Simulation summary

Experimentally, unstrained CaPd5 (P6/mmm) has a volume of 16.15 Å³/atom (diffraction). PBE gives hexagonal CaPd5 (space group P6/mmm) (-0.8% biaxial strain in the (0001) plane) an average volume per atom of 18.5 Å^3/atom.
r2SCAN predicts that hexagonal MgCu2VO4 (space group P-6m2) (-1.5% biaxial strain in the (0001) plane) (remark: doubtful) has a N(E) within ~0.2 eV of E_F of 0.160 states/eV per atom.
r2SCAN gives monoclinic Mg3Zn5Te8 (space group Pm) a calculated bandgap of 1.96 eV.
Measurements on Sb2S3 (stibnite, Pnma) find a density of 4.63 g/cm³ (calculated from X-ray cell). PBE+D3(BJ) predicts that rhombohedral diantimony trisulfide (space group R-3m) has a density ρ of 4.782 g/cc, an average nearest-neighbour interatomic distance of 2.705 angstrom, an a-axis lattice constant of 3.879 angstrom, a c lattice constant of 27.15 angstrom and an average distance from the Sb site to its 6 nearest neighbors of 2.766 angstrom.
GLLB-SC predicts that tetragonal TeMoO6 (space group P4/mbm) (at 15 GPa) (remark: doubtful) has a hole effective mass m_h* harmonically averaged over directions of 2.167 m₀.
r2SCAN+D3(BJ) gives Ba6GaN5 (space group P63/mcm) (remark: without LO-TO splitting) a highest Γ-point phonon frequency of 604 cm^-1.
PBEsol predicts that orthorhombic zirconium(IV) oxide (space group Pca2_1) (+1% biaxial strain in the (100) plane) (remark: doubtful) has a conduction-band effective mass of 1.66 m₀.
RPBE gives orthorhombic Ta2VC3 (space group Immm) (+0.75% biaxial strain in the (100) plane) a N(E) within ~0.2 eV of E_F of 0.419 states/eV per atom.
SevenNet-0 (machine-learned potential) gives monoclinic ScAlN2 (space group C2/m) an average volume per atom of 11.7 Å^3/atom.
When unstrained ZnSe (P63mc) is measured, the volume is 22.39 Å³/atom (diffraction). PET-MAD-S 1.6 (machine-learned potential) predicts that wurtzite ZnSe (space group P63mc) (-2% biaxial strain in the (0001) plane) has an average volume per atom of 22.1 Å^3/atom.
PBEsol predicts that trigonal WMoAl10 (space group P312) (+3.38% shear strain between [11-20] and [1-100]) has a N(E) within ~0.4 eV of E_F of 0.189 states/eV per atom, an elastic strain energy of 5.358 meV atom⁻¹ and a tangential stress of 3.310 GPa.
PBE+D3(BJ) gives trigonal Hf2ZrS5Te (space group P3m1) (+2.4% biaxial strain in the (0001) plane, other dimensions held) (remark: doubtful) a N(E) within ~0.2 eV of E_F of 0.136 states/eV per atom.
SevenNet-l3i5 (machine-learned potential) gives AuCu2In (space group F-43m) a heat of formation of 0.00 eV per atom.
PBEsol predicts that rhombohedral GeSi4 (space group R3m) (-0.75% biaxial strain in the (0001) plane) has an a-axis lattice constant of 3.844 angstrom, a c lattice constant of 47.55 angstrom, a density ρ of 3.029 g/cc, an average nearest-neighbour interatomic distance of 2.354 angstrom, a minimum first-shell coordination distance d_min of Si of 2.347 angstrom and a first-shell Si bond distance (max.) of 2.398 angstrom.
r2SCAN predicts that tetragonal MnNi3Al2 (space group P4/mmm) (-2.25% uniaxial strain along [100]) has a N(E) within ~0.2 eV of E_F of 0.474 states/eV per atom, a degree of spin polarisation around E_F of -25.25 % and a highest spin magnetic moment among all atomic sites of 3.745 μ_B.
PW91 gives a sheet of Zr2Pt2Te3Se5 (remark: doubtful) an E_vac − E_F of 4.74 eV.
PBE gives orthorhombic B3AlP2Sb2 (space group Amm2) (+5.4% shear strain between [100] and [010]) a N(E) within ~0.2 eV of E_F of 0.165 states/eV per atom, an elastic strain energy of 6.718 meV atom⁻¹ and a tangential stress of 2.356 GPa.
In the lab, CsCl (Pm-3m) shows a highest zone-centre phonon of 101 cm⁻¹ (film, far-infrared transmission). PET-MAD-S 1.6 (machine-learned potential) predicts that rock salt caesium chloride (remark: without LO-TO splitting) has a highest Γ-point phonon frequency of 102 cm^-1.
PBE gives rhombohedral MgZn3O4 (space group R3m) (-1% biaxial strain in the (10-10) plane) a c lattice constant of 31.63 angstrom, a density ρ of 4.834 g/cc, an average nearest-neighbour interatomic distance of 1.990 angstrom, a minimum first-shell coordination distance d_min of Mg of 1.980 angstrom, a first-shell Mg bond distance (max.) of 1.984 angstrom and a lattice strain Δd/d_0 of the (10-10) planes of 1.021 %.
Measurements on unstrained Fe (Im-3m) find a volume of 11.76 Å³/atom (298 K, diffraction). EAM (force field) gives bcc Fe (space group Im-3m) (-1.2% uniaxial strain along [001]) an average volume per atom of 11.6 Å^3/atom.
When SiC (F-43m) is measured, the band gap is 2.2 eV (3C, 298 K). GW (G₀W₀@PBE) predicts that 3C-SiC (space group F-43m) has a calculated bandgap of 2.23 eV.
revPBE predicts that tetragonal BaPbZr2O6 (space group P4/mmm) has a conduction-band effective mass of 0.96 m₀.
PBE gives orthorhombic CoIrGeSi (space group Pmm2) a net magnetization of 0.16 μ_B/atom.
SevenNet-l3i5 (machine-learned potential) gives orthorhombic LHO (space group Cmc2_1) a shear modulus (VRH average) of 55.91 GPa, a polycrystalline Young's modulus (Hill) of 143.9 GPa, a Poisson's ratio (Hill) of 0.287, a polycrystalline longitudinal elastic wave velocity v_l of 4.959 km s⁻¹, a polycrystalline shear wave velocity of 2.710 km s⁻¹ and a Debye temperature (elastic) of 366.4 K.